crystal	symmetry	case	experiment	theory	result
Ba3SrGa4Al2O12Te	Cm	temperature: 300	-	Boltzmann equation in the hybrid HSE06	mean lattice thermal conductivity at 300 K by the Boltzmann equation in HSE06 1.18 W/(m K); lattice thermal conductivity in its worst direction at 300 K by the Boltzmann equation in HSE06 1.10 W/(m K); ratio of the best direction's lattice thermal conductivity to the worst's at 300 K by the Boltzmann equation in HSE06 1.16; mean width of the phonons, as a share of their frequency, in HSE06 at 300 K 4.4 %; share of the lattice thermal conductivity that is tunnelling between modes at 300 K by the Boltzmann equation in HSE06 29.39 %
AlTeBr	Pbca	-	-	HSE06+D3	energy of formation -0.8 eV/atom
Li6LaAs3	R-3m	temperature: 900, bands: hse06, carriers: electrons, doping: 19	-	strained cells' stresses (r2SCAN)	longitudinal modulus, as AMSET was given it 102 GPa
HfSe4	P21/m	-	-	rev-vdW-DF2	volume 26 Å³/atom
L10 FeNi	P4/mmm	-	FeNi (tetrataenite, P4/mmm): density = 8.28 g/cm³	r²SCAN	density 8.55 g/cm³; energy above competing phases -7 meV/atom; cohesive energy 4.75 eV/atom; states at Fermi level 0.61 per eV per atom
PtSiS	P213	temperature: 300	-	r2SCAN+rVV10	lattice thermal conductivity along c at 300 K by the Boltzmann equation in r2SCAN 44.53 W/(m K)
Ba2NbSbO6	R3	-	-	r²SCAN	static permittivity 23
Si4ON4	Pmc21	-	-	r²SCAN	shear modulus 97 GPa; Young's modulus 249 GPa
CaMgSn	F-43m	-	-	r²SCAN	shear modulus 26 GPa; Young's modulus 64 GPa
TlFeO3	Pnma	-	volume = 11.28 Å³/atom (diffraction)	r2SCAN+U	volume 11 Å³/atom
TlSbO2	P2/c	-	-	r²SCAN	volume 21 Å³/atom
BaSnGe	Pnma	-	-	HSE	calculated least direct gap 0.81 eV; calculated band gap with spin-orbit coupling 0.57 eV
TaCoCuAl	F-43m	-	-	r²SCAN	density 10.32 g/cm³; energy above competing phases 120 meV/atom; cohesive energy 5.30 eV/atom; states at Fermi level 0.05 per eV per atom
SiSeS	Pmmn	-	-	HSE	calculated band gap 1.5 eV
Y4C3	I-43d	carriers: electrons	-	PBEsol, with HSE06's band energies	electron mobility from full matrix elements, along the best axis 120 cm²/(V s); weighted electron mobility, the mobility times the density-of-states mass to the power 3/2 80 cm²/(V s); momentum relaxation time of electrons 25 fs; size of the Seebeck coefficient with 10¹⁸ electrons per cm³, by that model 420 μV/K; acoustic phonons' share of the electrons' resistance, to the nearest 5% 15 %; electrons' density-of-states mass on HSE06's bands 0.75 mₑ
LuAg3Te3	R-3	bands: hse06, direction: fastest, kelvin: 300, field: 100, length: 50	-	ensemble Monte Carlo (on r2SCAN's valleys corrected by HSE06)	mean velocity of electrons over their first 50 nm at 100 kV/cm 0.70 10⁷ cm/s; electron mobility along the field by Monte Carlo 920 cm²/(V s)